Computed values

At the LDA level, a two-dimensional crystal of MoS2 shows an electron affinity χ of 4.16 eV. At the PBE level, ordered Ta0.5Nb0.5Co2 (P-3m1) (-1% biaxial strain in the (0001) plane) shows an a-axis length of 4.719 Å, a cell parameter along the c axis of 7.789 Å, a theoretical density of 11.27 g/cc, a ⟨d_NN⟩ of 2.488 Å, a d_min(Co–first shell) of 2.339 Å and a maximum distance from Co to its first-shell neighbors of 2.391 Å. According to MACE-MPA-0 (machine-learned potential), Pb3TiO5 (I4/mcm) has a volume per atom of 16.3 Å³/atom. At the r2SCAN level, ordered Ge0.75Si0.25O2 (P2/m) shows an electron effective mass of 0.31 m0. At the r2SCAN level, VMn2Si (Fm-3m) (remark: doubtful) shows a calculated band-gap energy of 0.00 eV. At the PBE level, a two-dimensional crystal of Sb2SeTe2 (+2% biaxial strain in its plane) (remark: doubtful) shows an ionization potential of 5.11 eV. According to Tersoff (force field), ordered Si0.5Ge0.5 (Pmna) has a volume per atom of 21.3 Å³/atom. At the PBEsol level, W3Tc (Pm-3n) shows a volume per atom of 15.4 Å³/atom. According to LAK, NiCuIn (P3m1) (remark: doubtful: it includes the strain energy of another functional's geometry) has a ΔH_f of 0.06 eV/atom. According to GW (G0W0 from PBE), h-BN (P6_3/mmc) has a calculated minimum direct energy gap of 5.142 eV. Measurements on BN (hexagonal (h-BN), P63/mmc) find a smallest direct gap of 6.4 eV (film, 300 K, photocurrent spectroscopy). According to optB86b-vdW, Cu2GaAlO4 (P-3m1) (+2.4% biaxial strain in the (10-10) plane) has a calculated band-gap energy of 1.19 eV. Measurements on unstrained CuAl0.5Ga0.5O2 (alloy, R-3m) find a band gap of 2.84 eV (optical absorption). At the PBE level, La2YAlO6 (P4/mmm) shows a calculated minimum direct energy gap of 1.881 eV. According to optB88-vdW, PdSb2 (Pa-3) has a density of states N(E) averaged over approximately E_F ± 0.4 eV of 0.386 states/eV per atom. At the PBE level, In3N2As (P3m1) shows a calculated band-gap energy of 0.00 eV. According to PBE, BaSrFeBiO6 (F-43m) (remark: not the ground state) has a calculated band-gap energy of 0.00 eV. At the MACE-MPA-0+D3(BJ) (machine-learned potential) level, Ga2Al2SiO8 (Cm) (+1.5% biaxial strain in the (001) plane) shows a volume per atom of 10.4 Å³/atom.